r2SCAN meta-GGA predicts that CrCu5 (P4/mmm) (remark: not the ground state; doubtful) has a ΔEf of 0.18 eV atom⁻¹.
PET-OMat-S (machine-learned potential) predicts that CaCuFeGe2 (I-4m2) (remark: not the ground state) has a lowest q = 0 optical phonon frequency ν_opt (minus sign if imaginary) of 95.21 cm⁻¹.
MS-PBEl gives CTe2 (P-3m1) (remark: doubtful: it includes the strain energy of another functional's geometry) a total energy with respect to the Ibam structure of 141.3 meV per atom.
PET-OMat-S (machine-learned potential) gives ZrPd5Ga (P4/mmm) (+2% strain applied along the [001] axis) an E(ε) − E(0) of 2.441 meV per atom and a uniaxial normal stress (compression negative) of 2.365 GPa.
In experiments on FeAl (Pm-3m), the density is 5.56 g/cm³. DFT (PBEsol) predicts that iron monoaluminide (FeAl) (Pnma) has a crystallographic density Dx of 5.553 g/cm^3, a nearest-neighbor distance averaged over all atoms of 2.510 Å, an a of 4.605 Å, a b of 4.183 Å, a lattice constant c of 5.143 Å and an Al-site bond length averaged over the 2 nearest neighbours of 2.533 Å.
PBEsol+D3(BJ) gives RbMgAgTe2 (I-4m2) an electron band mass of 0.15 m₀.
r2SCAN meta-GGA gives TiCo2NiSi5 (P3m1) a reflectance at 589 nm of 40.16 %, a n(589 nm) of 3.657, a k at 589 nm of 1.660, a n(193 nm) of 1.918 and a k at 193 nm of 2.782.
r2SCAN meta-GGA gives HgInGa4Se8 (P-42m) (+1% (001) biaxial strain) an average DOS within approximately ±0.4 eV of the Fermi level of 0.256 states/eV per atom, an E(ε) − E(0) of 0.802 meV per atom and an average in-plane stress (σxx + σyy)/2 (tensile > 0) of 0.494 GPa.
PET-OMAD-S (machine-learned potential) gives Ta4ZnGaC2 (P-6m2) an atomic volume of 14.0 A^3/atom.
HSE06 hybrid DFT predicts that LaLuAl2O6 (P4/mmm) (under 3 GPa pressure) has a computed lowest direct bandgap of 5.236 eV and a directionally averaged hole effective mass (harmonic mean) of 0.808 m₀.
DFT (PBEsol) predicts that Sn2SiGeO8 (I-4m2) has a directionally averaged hole effective mass (harmonic mean) of 2.729 m₀, a G_Hill of 81.30 GPa, a modulus of elasticity (Hill average) of 214.4 GPa, an elastic stiffness constant C11 of 341.1 GPa and an elastic stiffness constant C12 of 72.99 GPa.
PET-OMat-S (machine-learned potential) gives MoTiSn2Se8 (C2/m) a lowest q = 0 optical phonon frequency ν_opt (minus sign if imaginary) of -85.57 cm⁻¹.
HSE06 hybrid DFT predicts that In3Al5PAs7 (R3m) has a computed lowest direct bandgap of 1.407 eV.
r2SCAN+rVV10 predicts that massicot (lead(II) oxide) has a median of the optical transition energies of 5.285 eV.
r2SCAN meta-GGA predicts that C2H2N4O12 (P21/c) (-1.2% biaxial strain in the (010) plane) has an electron band mass of 7.47 m₀.
PBE0-1/3 gives SrAg2GeS2Se2 (P2_12_12) a computed bandgap energy of 2.49 eV.
r2SCAN+D3(BJ) predicts that Li2HfBr6 (P-31m) (remark: doubtful) has an electron band mass of 2.45 m₀.
HSE06 hybrid DFT gives Sr2UCdO6 (Fm-3m) a computed bandgap energy of 3.70 eV.
When HfSiO4 (amorphous) is measured, the band gap is 6.0 eV. GW (G0W0 from PBE) gives HfSiO4 (Cmmm) a computed bandgap energy of 3.76 eV.
DFT (PBEsol) gives CoNiPt2 (P-6m2) a crystallographic density Dx of 16.12 g/cm^3, a nearest-neighbor distance averaged over all atoms of 2.600 Å, an a of 2.684 Å, a lattice constant c of 16.78 Å and a Pt-site bond length averaged over the 12 nearest neighbours of 2.646 Å.
Experiment gives unstrained La3NbO7 (Pnma) a volume of 14.94 Å³/atom (diffraction). DFT (PBEsol) gives La3NbO7 (Pnma) (-1.2% (100) biaxial strain) an atomic volume of 14.6 A^3/atom.
MACE-MPA-0 (machine-learned potential) predicts that Fe2CdSi (P4/mmm) (remark: without LO-TO splitting) has a top zone-centre optical mode of 325 cm⁻¹.
r2SCAN meta-GGA gives CoNiGe2Si2 (R3m) (under 5 GPa pressure) an a of 3.827 Å, a lattice constant c of 18.92 Å, a crystallographic density Dx of 6.625 g/cm^3, a nearest-neighbor distance averaged over all atoms of 2.294 Å, a shortest Si–neighbor distance in the first coordination shell of 2.233 Å and a d_max from Si to its first coordination shell of 2.350 Å.
HSE06+D3(BJ) predicts that C4H8N2Te4 (C2/m) has a ΔEf of 0.19 eV atom⁻¹.
optB88-vdW gives CrCo5 (P4/mmm) (remark: doubtful: it includes the strain energy of another functional's geometry) a total energy with respect to the Cmmm structure of 18.65 meV per atom.
DFT-LDA gives Pb2ScBiO6 (Fm-3m) (keeping the Pb2ScNbO6 lattice) a directionally averaged hole effective mass (harmonic mean) of 0.540 m₀.
DFT (PBEsol) predicts that NaAg2InCl6 (R3) has an atomic volume of 23.6 A^3/atom.
DFT (PBEsol) gives Mn3Co (P63/mmc) (at 2 GPa) a bulk modulus K of 317 GPa.
SevenNet-0 (machine-learned potential) predicts that La2Ir4GaGe3 (P-4m2) (remark: without LO-TO splitting) has a top zone-centre optical mode of 235 cm⁻¹.
MS1 gives Hf4BP3 (Pm-3m) (under 6 GPa pressure) an atomic volume of 16.2 A^3/atom.
DFT-LDA predicts that NiRu (Pm-3m) (keeping the NiCu lattice) has an average DOS within approximately ±0.2 eV of the Fermi level of 0.916 states/eV per atom, a mean carrier speed at the Fermi energy of 4.949 10⁵ m/s and a maximum spin magnetic moment on a single atom of 0.000 μ_B.
Experiment gives Ca3SiO (Pnma) a volume of 20.98 Å³/atom (diffraction). PET-OMat-S (machine-learned potential) predicts that Ca3SiO (Pnma) has an atomic volume of 21.2 A^3/atom.